First-principles data

Cu1 O1 (P4_2/mmc, #131) by DFT-PBEsol => volume 10.7 Å3/atom; vs measured: Cu1 O1 (C2/c): volume 10.13 Å³/atom (diffraction)
ordered Al0.25In0.75 (P6_3/mmc, #194) by PET-MAD-S 1.6 (machine-learned potential) => volume 23.5 Å3/atom
TiSi2C3 (P3m1), at 5 GPa by DFT-HSE06 => theoretical energy band gap 1.62 eV
In2 O6 Zn3 (R3m, #160), (0001) biaxial strain, ε = -1.5% by PET-OMAD-S (machine-learned potential) => E_strain 5.385 meV atom⁻¹, average in-plane stress (tensile positive) -4.675 GPa
La2 N1 Ni1 Pt1 (P4/mmm, #123) by PET-OMat-S (machine-learned potential) => heat of formation -0.97 eV/atom
ordered LiMg0.5Zn0.5As (P-4m2, #115) by BEEF-vdW => heat of formation -0.62 eV/atom
C2 Ge2 Hf5 Sn1 (R3m, #160) by DFT-PBEsol (remark: without LO-TO splitting) => highest optical phonon frequency at Γ 715 cm⁻¹
Al1 O1 P1 Se1 Te2 (P1, #1) by DFT (LDA) => CBM effective mass 0.81 m_0
Hg3 S2 Se1 (C2/c, #15) by rev-vdW-DF2 (remark: without LO-TO splitting) => highest optical phonon frequency at Γ 320 cm⁻¹
Al1 Cu4 Y1 (F-43m, #216), using the ScCu4Al cell parameters by DFT (LDA) => mean density of states in a window of roughly ±0.2 eV centred on EF 0.159 states/eV per atom
C1 Ge1 Nb1 Ti1 (P-6m2, #187) by MS2 => volume 13.6 Å3/atom
AlBAs2 (P-4m2), -0.75% biaxial strain in the (001) plane by PET-MAD-S 1.6 (machine-learned potential) (remark: without LO-TO splitting) => highest optical phonon frequency at Γ 648 cm⁻¹